Simulation summary

According to PET-OMAD-S (machine-learned potential), Hf$_{2}$Cd (I4/mmm, No. 139) (remark: without LO-TO splitting) has a top zone-centre optical mode of 141 cm-1.
At the PBEsol level, magnesite (magnesium carbonate) (+1.6% (10$\bar{1}$0) biaxial strain) (remark: without LO-TO splitting) shows a top zone-centre optical mode of 1440 cm-1. Experimentally, unstrained MgCO3 (R-3c) has a highest zone-centre phonon of 1446 cm⁻¹ (single crystal, Raman).
According to PBEsol, CdHgZnTe$_{3}$ (P3m1, No. 156) (remark: without LO-TO splitting) has a top zone-centre optical mode of 178 cm-1.
According to PBEsol, L12 ScPt$_{3}$ (Pm$\bar{3}$m, No. 221) (remark: without LO-TO splitting) has a top zone-centre optical mode of 236 cm-1.
At the PET-OMAD-S (machine-learned potential) level, CaCd$_{2}$As$_{2}$ (P$\bar{3}$m1, No. 164) (remark: without LO-TO splitting) shows a top zone-centre optical mode of 188 cm-1.
According to Stillinger-Weber (force field), zinc-blende ZnTe (+0.8% (001) biaxial strain) (remark: without LO-TO splitting) has a top zone-centre optical mode of 279 cm-1. As measured, unstrained ZnTe (F-43m) has a highest zone-centre phonon of 176.8 cm⁻¹ (inelastic neutron scattering at room temperature).
According to PBEsol, wurtzite zinc sulfide (remark: without LO-TO splitting) has a top zone-centre optical mode of 337 cm-1. In experiments on ZnS (F-43m), the highest zone-centre phonon is 277 cm⁻¹ (Raman scattering at room temperature).
At the MACE-MPA-0 (machine-learned potential) level, MoTaCN (P4/mmm) (remark: without LO-TO splitting) shows a top zone-centre optical mode of 376 cm-1.
At the PBEsol level, rock-salt magnesium selenide (Fm$\bar{3}$m, No. 225) (applied [110]–[001] shear of +3.6%) (remark: without LO-TO splitting) shows a top zone-centre optical mode of 190 cm-1.
According to PBEsol, AgNiAl$_{3}$ (P3m1, No. 156) (remark: without LO-TO splitting) has a top zone-centre optical mode of 373 cm-1.
At the PBEsol level, D022 TiAl3 (I4/mmm) (remark: without LO-TO splitting) shows a top zone-centre optical mode of 349 cm-1.
At the PBEsol level, titanium orthosilicate (I$\bar{4}$m2, No. 119) (remark: without LO-TO splitting) shows a top zone-centre optical mode of 1072 cm-1.
According to Tersoff (force field), 3C-SiC (F-43m) (at 15 GPa) (remark: without LO-TO splitting) has a top zone-centre optical mode of 1057 cm-1. Experimentally, SiC (3C (zinc blende), F-43m) at ambient pressure has a highest zone-centre phonon of 797.5 cm⁻¹ (292 K, FTIR reflectance).
At the PBEsol level, KLiTe (P4/nmm) (at 4 GPa) (remark: without LO-TO splitting) shows a top zone-centre optical mode of 380 cm-1.
At the EAM (force field) level, TaW$_{2}$Ti (Pmmm, No. 47) (remark: without LO-TO splitting) shows a top zone-centre optical mode of 282 cm-1.
According to PBEsol, W$_{7}$Ta (P$\bar{4}$m2, No. 115) (remark: without LO-TO splitting) has a top zone-centre optical mode of 262 cm-1.
At the optB88-vdW level, LiMgPdSn (F-43m) (remark: without LO-TO splitting) shows a top zone-centre optical mode of 354 cm-1.
At the LDA level, strontiofluorite (strontium fluoride) (under 12 GPa) (remark: without LO-TO splitting) shows a top zone-centre optical mode of 357 cm-1. When SrF2 (fluorite, Fm-3m) at ambient pressure is measured, the highest zone-centre phonon is 383 cm⁻¹ (300 K).
According to vdW-DF-cx, half-Heusler HfNiSi (remark: without LO-TO splitting) has a top zone-centre optical mode of 311 cm-1.
According to PBEsol, YCo$_{2}$Si$_{2}$ (I4/mmm, No. 139) (remark: without LO-TO splitting) has a top zone-centre optical mode of 416 cm-1.
At the PET-OMat-S (machine-learned potential) level, NiAs-type nickel antimonide (under 20 GPa) (remark: without LO-TO splitting) shows a top zone-centre optical mode of 341 cm-1.
At the PET-OMAD-S (machine-learned potential) level, Heusler ZrNi2In (Fm-3m) (remark: without LO-TO splitting) shows a top zone-centre optical mode of 199 cm-1.
According to PBEsol, pyrite iron disulfide (remark: without LO-TO splitting) has a top zone-centre optical mode of 441 cm-1. Measurements on it find a highest zone-centre phonon of 430 cm⁻¹ (pyrite, cubic, single crystal, 300 K, micro-Raman).
At the PBEsol level, LiCaF$_{3}$ (Pm$\bar{3}$m, No. 221) (remark: without LO-TO splitting) shows a top zone-centre optical mode of 585 cm-1.